We ran r2SCAN+rVV10 on cubic sodium selenoantimonate (space group I-43m) and found that its density is 4.11 g/cm³, its energy above competing phases is -3 meV/atom and its cohesive energy is 3.00 eV/atom.
We ran r2SCAN+rVV10 on GeNb3S6 (space group P63/mcm) and found that its volume is 19.5 Å³/atom. When it is measured, the volume is 19.47 Å³/atom (diffraction).
When CsRb2AlF6 (space group P21/m) is calculated with r2SCAN meta-GGA, the net magnetic moment is 0.00 μB/atom.
When Li2BaSrN2 (space group P-3m1) is calculated with r2SCAN+rVV10, the volume is 15.5 Å³/atom.
We ran r2SCAN meta-GGA on KBaNiGe (space group Cmcm) (remark: the magnetic order is undecided) and found that its net magnetic moment is 0.06 μB/atom.
When Y2C2I (space group C2/m) is calculated with r2SCAN+rVV10, the mean absorption of a small sphere in water from 700 to 1350 nm is 9.2 μm² per μm³ and the mean absorption of a small sphere in water from 400 to 700 nm is 23.8 μm² per μm³.
We ran r2SCAN meta-GGA on tetragonal cesium azide and found that its electronic permittivity is 2.54, its lowest optical vibration at Γ is 46 cm⁻¹ and its highest vibration at Γ, with the longitudinal shift is 2142 cm⁻¹.
We ran r2SCAN meta-GGA on K4B5N5F4 (space group Pc) and found that its formation energy is -2.02 eV/atom.
When orthorhombic silicon diphosphide (space group Pnma) is calculated with r2SCAN with independent particles and HSE06's gap, at long wavelengths, the long-wave birefringence by independent particles is 0.314 and the long-wave refractive index by independent particles is 2.88.
When LiBeP (space group P-6m2) is calculated with HSE06 hybrid DFT, the net magnetic moment is 0.00 μB/atom.
We ran r2SCAN, of the electrons alone, at long wavelengths on Ag2TaNbO6 (space group R3) and found that its refractive index is 2.457 and its birefringence is 0.070.
We ran r2SCAN+rVV10 on Cs2RbLuF6 (space group Fm-3m) and found that its density is 4.97 g/cm³ and its cohesive energy is 4.83 eV/atom.
We ran G0W0 with the Wannier-Mott model (from r2SCAN) on Sc3Ga5O12 (space group P21) (remark: with the binding by the Wannier-Mott model) and found that its calculated optical gap by G0W0 and the Bethe-Salpeter equation is 5.53 eV.
We ran PBE, from the optical spectrum on Ti2AlC MAX phase (space group P63/mmc) (wavelength: 450, thickness: 10) and found that its plasma energy of the free electrons is 3.75 eV.
When Zr3Ti3PtBi2 (space group P-62m) is calculated with DFT (PBEsol), the net magnetic moment is 0.00 μB/atom.
When Rb2HfI6 (space group P21/c) is calculated with r2SCAN+rVV10, the mean mass of the heavier carrier is 1.80 mₑ and the ratio of the heavier carrier's mean mass to the lighter one's is 1.07.
We ran r2SCAN meta-GGA on Sr3Al2Si2 (space group Immm) and found that its formation energy is -0.48 eV/atom.
We ran r2SCAN+rVV10 on NaAuTe (space group Cmme) and found that its density is 6.47 g/cm³, its energy above competing phases is 48 meV/atom and its cohesive energy is 3.02 eV/atom.
We ran r2SCAN, for the best-conducting or the mean polarisation on Sn3Sb2Te3 (space group P4/mmm) and found that its energy of the lowest plasmon for the best-conducting or the mean polarisation is 15.23 eV.
When KOCN (space group R3m) is calculated with r2SCAN, of the electrons alone, at long wavelengths, the refractive index is 1.417 and the birefringence is 0.212.
When SrIrAl3 (space group I4mm) is calculated with r2SCAN meta-GGA, the density is 5.81 g/cm³, the cohesive energy is 4.49 eV/atom and the states at Fermi level is 0.541 per eV per atom.
When AgZnAuI4 (space group I-4) is calculated with r2SCAN meta-GGA, the density is 5.91 g/cm³ and the cohesive energy is 2.19 eV/atom.
When PbClF (space group P31m) is calculated with r2SCAN+rVV10, the density is 7.15 g/cm³, the energy above competing phases is 76 meV/atom and the cohesive energy is 3.78 eV/atom. Experiment gives PbClF (matlockite, P4/nmm) a density of 7.16 g/cm³ (calculated from measured cell, X-ray cell).
We ran r2SCAN meta-GGA on lead fluoride (PbF2) (space group P63mc) and found that its static dielectric constant is 29.4. Experimentally, PbF2 (cubic, Fm-3m) has a static permittivity of 29.3.